First-principles data

formula & space group & system & method & remark & cell volume per atom [A^3/atom] & lab value \\
\hline
BiCu₆Zn & Pmm2 & - & PET-OMat-S (machine-learned potential) & doubtful: it relaxed to a cell whose proportions differ from the given one's by over 8% & 14.4 & - \\
O₅Ta₂ & Pmmn & (001) plane strained biaxially by +2.4% & SevenNet-0 (machine-learned potential) & - & 14.8 & unstrained O5Ta2 (Pmmm): volume 12.73 Å³/atom (diffraction) \\
LiAg2Al & P4/mmm & +1.5% biaxial strain in the (001) plane & GGA-PBE & - & 16.3 & unstrained LiAg2Al (Fm-3m): volume 15.74 Å³/atom (diffraction) \\
Hf₇Sr & Pmm2 & (001) plane strained biaxially by +1.5% & GGA-PBE & - & 24.7 & - \\
CdMnSe₂ & R3̄m & - & MACE-MPA-0 (machine-learned potential) & - & 22.2 & - \\
Cu₂I₆LiSb & P4/m & - & GGA-PBE & doubtful & 38.2 & - \\
Ga2AlPAs2 & P3m1 & +0.5% biaxial strain in the (0001) plane & MACE-MPA-0 (machine-learned potential) & - & 22.7 & - \\
ordered PbZr₀.₅Hf₀.₅O₃ & P4/mmm & - & MACE-MPA-0 (machine-learned potential) & - & 14.6 & - \\
Na3YBr6 & Fm-3m & at 4 GPa & GGA-PBEsol & - & 29.2 & - \\
ordered Ba₀.₅Sr₀.₅HfO₃ & Fm3̄m & - & PET-MAD-S 1.6 (machine-learned potential) & - & 14.3 & - \\
ordered Sn₀.₆₂₅Si₀.₃₇₅ & P4̄3m & - & DFT-LDA & - & 27.5 & - \\
HfO₆TiV & P3m1 & - & DFT-LDA & - & 9.2 & - \\
Ho₂Ni₅Re₄ & Ibam & - & GGA-PBE & - & 15.1 & - \\
ordered InP₀.₅As₀.₅ & P4̄m2 & (001) plane strained biaxially by +1% & DFT-LDA & - & 26.2 & - \\
Heusler Co2FeGe & Fm-3m & - & GGA-PBE & - & 11.8 & - \\
Ag2I3 & R-3c & - & PET-MAD-S 1.6 (machine-learned potential) & - & 32.3 & - \\
Al₃As₂P & Imm2 & - & GGA-PBEsol & - & 22.0 & - \\
Ca₂O₆SnZr & P4/mmm & - & PET-MAD-S 1.6+D3(BJ) (machine-learned potential) & - & 13.3 & - \\
Ta3Nb5N8 & P3m1 & +1.5% biaxial strain in the (0001) plane & GGA-PBEsol & - & 10.9 & - \\
alpha-Fe₂O₃ & R3̄c & (0001) plane strained biaxially by +4.5% & GGA-PBE & - & 10.7 & unstrained Fe2O3 (R-3c): volume 10.04 Å³/atom (diffraction) \\
CHfMoN & P3m1 & - & DFT-LDA & - & 10.7 & - \\
Sr2InTaO6 & C2/m & +2% biaxial strain in the (100) plane & GGA-PBE & - & 14.2 & unstrained Sr2InTaO6 (C2/m): volume 13.61 Å³/atom (diffraction) \\
MgCoGeO4 & Imma & - & MACE-MPA-0 (machine-learned potential) & - & 10.8 & - \\
MoNb & Cmmm & (100) plane strained biaxially by +1.5% & PET-OMat-S (machine-learned potential) & - & 17.2 & - \\
ordered Si₀.₇₅Ge₀.₂₅O₂ & P2 & - & GGA-PBEsol & - & 8.0 & - \\
O₃TiZn & C2/m & - & MACE-MPA-0+D3(BJ) (machine-learned potential) & - & 11.4 & - \\
ordered Sc₂Hf₀.₅Zr₀.₅O₅ & Amm2 & (001) plane strained biaxially by -0.5% & GGA-PBEsol & - & 13.2 & - \\
KNaNbO₆Sb & F4̄3m & - & GGA-PBE & - & 12.7 & - \\
ZrNbF6 & I4/mmm & - & GGA-PBEsol & - & 17.6 & - \\
cubic BiLi₃ & Fm3̄m & - & revPBE+D3(BJ) & - & 16.9 & - \\
Ba₃F₂O₅Sc₂ & I4/mmm & - & SevenNet-0 (machine-learned potential) & - & 16.6 & - \\
In₂S & Pn3̄m & - & r2SCAN meta-GGA & - & 44.9 & - \\